DFT results

LaPdPt2Au2 (space group Cmmm, No. 65)
functional: DFT-r2SCAN
mean atomic volume: 19.5 Å^3/atom

chalcopyrite BeSiN2 (space group I-42d, No. 122)
functional: DFT-r2SCAN
ρ_calc: 3.25 g/cm³
E_compound − E_competing phases: -141 meV per atom
E_coh: 5.91 eV per atom
experiment: BeSiN2 (wurtzite, P63mc): density 3.24 g/cm³ (calculated from lattice parameters, X-ray)

Al4O2(BO4)(BO3) (space group Cmc21, No. 36)
functional: DFT-r2SCAN
ΔEf: -3.07 eV per atom
experiment: Al4O2(BO4)(BO3) (orthorhombic): formation enthalpy -4690.7 kJ/mol, or -3.2411 eV/atom (298 K)

NaCuZrS3 (space group Cmcm)
functional: r²SCAN+rVV10
calculated bandgap: 0.76 eV
experiment: band gap 1.4 eV (powder, diffuse reflectance)

Y2ScB2N3 (space group Cmmm, No. 65)
functional: DFT-r2SCAN
mean atomic volume: 11.7 Å^3/atom

Zr5Sn3N (space group P63/mcm, No. 193)
functional: DFT-PBEsol
average linear CTE at room temperature from full quasi-harmonic PBEsol calculations: 9.4 ppm/K
fraction of the positive thermal expansion canceled by negative-Grüneisen modes at room temperature (PBEsol): 0.0 %

KPS2 (space group C2/c)
functional: HSE06+D3
magnetization M: 0.00 μB/atom

LaTbC4 (space group C2/m)
functional: DFT-PBEsol
thermal pressure coefficient at room temperature (PBEsol): 3.00 MPa/K

KAlF4 (space group P4/mbm, No. 127)
functional: r²SCAN+rVV10
frequency of the softest optical mode at the Brillouin-zone center: -46 cm⁻¹
highest zone-centre vibrational frequency including the LO shift: 774 cm⁻¹

Li4Sr3Bi4 (space group Immm)
functional: r²SCAN+rVV10
ΔEf: -0.91 eV per atom

Ga4As3P (space group P-43m, No. 215)
functional: r²SCAN+rVV10
ρ_calc: 5.08 g/cm³
E_compound − E_competing phases: 6 meV per atom
E_coh: 3.56 eV per atom

wurtzite MgSe (space group P63mc, No. 186)
functional: Boltzmann equation in r²SCAN+rVV10
average lattice thermal conductivity at room temperature (r2SCAN+rVV10): 23.4 W/(m K)
lowest directional κL at room temperature (r2SCAN, phonon BTE): 22.02 W/(m K)
r2SCAN BTE coherent share of κ_lat at room temperature: 0.0 %
mean relative spectral width of the phonon modes at room temperature from Boltzmann transport theory at the r²SCAN level: 0.7 %
lattice thermal conductivity anisotropy ratio κ_max/κ_min at room temperature (BTE, r2SCAN): 1.18